Compound & Space group & Method & Result & experiment \\
\hline
PbFCl-type ClFSr & - & r2SCAN+rVV10 & isotropic shear modulus 29.5 GPa; isotropic Young's modulus 75.6 GPa; isotropic Poisson's ratio 0.282; elastic constant C11 99.0 GPa; elastic constant C12 30.9 GPa; elastic constant C13 44.4 GPa & C11 = 93.8 GPa (ultrasonic and Brillouin scattering), C12 = 29.6 GPa (ultrasonic and Brillouin scattering) \\
hashemite (BaCrO4) & - & HSE06+D3 & isotropic shear modulus 14.5 GPa; isotropic Young's modulus 40.0 GPa; isotropic Poisson's ratio 0.380; elastic constant C11 94.3 GPa; elastic constant C12 49.2 GPa; elastic constant C13 40.0 GPa & - \\
L12 Al3Sc & Pm-3m, #221 & B3LYP & isotropic shear modulus 67.5 GPa; isotropic Young's modulus 160 GPa; isotropic Poisson's ratio 0.184; elastic constant C11 185 GPa; elastic constant C12 34.3 GPa; elastic constant C13 34.3 GPa & shear modulus = 68 GPa (L1_2, 298 K), Young's modulus = 166 GPa (L1_2, 298 K), Poisson's ratio = 0.22 (L1_2, 298 K) \\
AlB2-type B2Zr & - & PBE+D3 & isotropic shear modulus 246 GPa; isotropic Young's modulus 556 GPa; isotropic Poisson's ratio 0.131; elastic constant C11 591 GPa; elastic constant C12 55.0 GPa; elastic constant C13 129 GPa & shear modulus = 225 GPa (ceramic), Young's modulus = 503 GPa (297 K), Poisson's ratio = 0.11 (polycrystal), C11 = 567.8 GPa (single crystal, 300 K), C12 = 56.9 GPa (single crystal, 300 K), C13 = 121 GPa (hexagonal) \\
Pb & Fm-3m, #225 & HSE06 hybrid DFT & isotropic shear modulus 12.9 GPa; isotropic Young's modulus 35.4 GPa; isotropic Poisson's ratio 0.370; elastic constant C11 54.4 GPa; elastic constant C12 40.7 GPa; elastic constant C13 40.7 GPa & shear modulus = 5.39 GPa (fcc), Young's modulus = 16 GPa, Poisson's ratio = 0.45 (fcc), C11 = 49.66 GPa (fcc, single crystal, 296 K, adiabatic), C12 = 39 GPa (single crystal, 300 K) \\
hcp Dy & P6_3/mmc, #194 & PBE+D3 & isotropic shear modulus 26.2 GPa; isotropic Young's modulus 64.9 GPa; isotropic Poisson's ratio 0.239; elastic constant C11 73.1 GPa; elastic constant C12 20.4 GPa; elastic constant C13 25.0 GPa & shear modulus = 24.7 GPa (CRC handbook value), Young's modulus = 63 GPa (293 K), Poisson's ratio = 0.243 (hcp), C11 = 74 GPa (hexagonal, single crystal, 298 K), C12 = 26.16 GPa (hexagonal, single crystal, 298 K), C13 = 22.3 GPa (hcp, single crystal, 298 K) \\
hexagonal CW & P-6m2, #187 & optB86b-vdW & isotropic shear modulus 286 GPa; isotropic Young's modulus 692 GPa; isotropic Poisson's ratio 0.209; elastic constant C11 714 GPa; elastic constant C12 239 GPa; elastic constant C13 179 GPa & shear modulus = 282 GPa (hexagonal), Young's modulus = 696 GPa (simple hexagonal), Poisson's ratio = 0.23 (α-CW), C11 = 720 GPa (single crystal), C12 = 254 GPa (single crystal, ultrasonic pulse-echo), C13 = 267 GPa (single crystal) \\
hexagonal close-packed Lu & - & rev-vdW-DF2 & isotropic shear modulus 34.3 GPa; isotropic Young's modulus 83.7 GPa; isotropic Poisson's ratio 0.220; elastic constant C11 96.6 GPa; elastic constant C12 29.0 GPa; elastic constant C13 24.1 GPa & shear modulus = 27.2 GPa (hcp, 300 K), Young's modulus = 68.6 GPa (hcp, 298 K), Poisson's ratio = 0.261 (hcp), C11 = 86.23 GPa (single crystal, ultrasonic), C12 = 32 GPa (single crystal), C13 = 28 GPa (hcp, single crystal, 300 K) \\
W5B21 & P63/m & r2SCAN+D4 & isotropic shear modulus 261 GPa; isotropic Young's modulus 606 GPa; isotropic Poisson's ratio 0.162 & - \\
AlSb & F-43m & HSE06 hybrid DFT & isotropic shear modulus 33.0 GPa; isotropic Young's modulus 82.9 GPa; isotropic Poisson's ratio 0.254; elastic constant C11 87.1 GPa; elastic constant C12 40.5 GPa; elastic constant C13 40.5 GPa & shear modulus = 32.5 GPa (isotropic average), Young's modulus = 79.4 GPa (zincblende, isotropic polycrystal average), Poisson's ratio = 0.33 (zincblende), C11 = 89.4 GPa (cubic ZnS structure), C12 = 44.2 GPa (300 K) \\
Pb5Ge3O11 & P3 & revPBE & isotropic shear modulus 16.5 GPa; isotropic Young's modulus 40.2 GPa; isotropic Poisson's ratio 0.221; elastic constant C11 51.6 GPa; elastic constant C12 18.5 GPa; elastic constant C13 7.4 GPa & shear modulus = 23.91 GPa (trigonal, single crystal, 298 K, Hill average of single-crystal constants, adiabatic, resonance), Poisson's ratio = 0.248 (trigonal, single crystal, 298 K, Hill average of single-crystal constants, adiabatic, resonance), C11 = 67.8 GPa (298 K, ultrasonic pulse superposition), C12 = 25.7 GPa (298 K, ultrasonic), C13 = 17.9 GPa (298 K, ultrasonic pulse superposition) \\
RhAs3 & Im-3 & SCAN & isotropic shear modulus 84.8 GPa; isotropic Young's modulus 210 GPa; isotropic Poisson's ratio 0.237; elastic constant C11 254 GPa; elastic constant C12 72.3 GPa; elastic constant C13 72.3 GPa & - \\
akimotoite (MgSiO3) & R-3 & BLYP & isotropic shear modulus 112 GPa; isotropic Young's modulus 278 GPa; isotropic Poisson's ratio 0.244; elastic constant C11 406 GPa; elastic constant C12 134 GPa; elastic constant C13 60.9 GPa & shear modulus = 131 GPa (single crystal, Brillouin spectroscopy), Poisson's ratio = 0.24 (akimotoite), C11 = 472 GPa (ilmenite, single crystal), C12 = 168 GPa (ilmenite structure, 298 K), C13 = 70 GPa (ilmenite, single crystal); MgSiO3 (phase not stated): Young's modulus = 90 GPa (ceramic) \\
BrCuSe3 & Pmna, #53 & vdW-DF-cx & isotropic shear modulus 14.2 GPa; isotropic Young's modulus 35.8 GPa; isotropic Poisson's ratio 0.257; elastic constant C11 74.7 GPa; elastic constant C12 11.8 GPa; elastic constant C13 24.8 GPa & - \\
LiN3 & C2/m & AM05 & isotropic shear modulus 11.0 GPa; isotropic Young's modulus 29.5 GPa; isotropic Poisson's ratio 0.338; elastic constant C11 54.7 GPa; elastic constant C12 17.1 GPa; elastic constant C13 10.1 GPa & - \\
CdTe & - & OFR2 & isotropic shear modulus 13.7 GPa; isotropic Young's modulus 37.0 GPa; isotropic Poisson's ratio 0.351; elastic constant C11 52.4 GPa; elastic constant C12 36.0 GPa; elastic constant C13 36.0 GPa & shear modulus = 14 GPa (polycrystal, 298 K), Young's modulus = 36.5 GPa, Poisson's ratio = 0.4, C11 = 53.5 GPa (cubic), C12 = 38.4 GPa (zincblende, 77 K) \\